rVV10 run on C₆H₆F₈O₆ in C2/c, under an applied pressure of 3 GPa finished: lattice constant a = 19.20 Å, lattice constant b = 4.950 Å, lattice constant c = 10.20 Å, density = 2.324 g/cm³, mean distance to the nearest neighbour = 1.238 Å, shortest distance from C to its first shell of neighbours = 1.251 Å [observed: C6H6F8O6 (C2/c): a = 21.793, b = 5.254, c = 10.807 Å (single crystal, 293 K, single-crystal diffraction, on the paper's own axes)]
DFT-r2SCAN run on GeSi13 in Cm, at 1 GPa finished: lattice constant a = 16.75 Å, lattice constant b = 3.845 Å, lattice constant c = 9.412 Å, density = 2.587 g/cm³, mean distance to the nearest neighbour = 2.348 Å, shortest distance from Si to its first shell of neighbours = 2.342 Å
r2SCAN+D3(BJ) run on vanadium selenide (V₂Se₃) in C2/m, uniaxially strained by +1.6% along [010] finished: lattice constant a = 12.95 Å, lattice constant b = 3.248 Å, lattice constant c = 11.31 Å, density = 5.751 g/cm³, mean distance to the nearest neighbour = 2.458 Å, shortest distance from Se to its first shell of neighbours = 2.427 Å
DFT-r2SCAN run on RhSn₂ intermetallic in I4/mcm, (001) biaxial strain, ε = -1% finished: lattice constant a = 6.372 Å, lattice constant c = 5.778 Å, density = 9.636 g/cm³, mean distance to the nearest neighbour = 2.790 Å, shortest distance from Rh to its first shell of neighbours = 2.790 Å, longest distance from Rh to its first shell of neighbours = 2.889 Å [observed: unstrained RhSn2 (CoGe2 type): density 9.39 g/cm³ (low-temperature form); unstrained RhSn2 (CuAl2 type, I4/mcm): a = 6.411, c = 5.654 Å]
DFT-PBEsol run on KNaAl2Ge2 in P4mm finished: lattice constant a = 4.216 Å, lattice constant c = 7.923 Å, density = 3.081 g/cm³, mean distance to the nearest neighbour = 2.816 Å, shortest distance from Al to its first shell of neighbours = 2.615 Å, longest distance from Al to its first shell of neighbours = 2.631 Å
r2SCAN+D3(BJ) run on C₂H₂BClF₃N in P-1, under an applied pressure of 0.5 GPa finished: lattice constant a = 7.312 Å, lattice constant b = 7.338 Å, lattice constant c = 9.008 Å, density = 2.031 g/cm³, mean distance to the nearest neighbour = 1.283 Å, shortest distance from N to its first shell of neighbours = 1.142 Å
DFT-HSE06 run on RbSeO2F in P21/m, -1.6% biaxial strain in the (001) plane finished: lattice constant a = 4.584 Å, lattice constant b = 6.229 Å, lattice constant c = 7.644 Å, density = 3.432 g/cm³, mean distance to the nearest neighbour = 1.940 Å, shortest distance from F to its first shell of neighbours = 1.862 Å
DFT-r2SCAN run on barium rhodium bismuth oxide (BaRhBiO₆) in P-31c finished: lattice constant a = 5.439 Å, lattice constant c = 11.41 Å, density = 6.192 g/cm³, mean distance to the nearest neighbour = 2.056 Å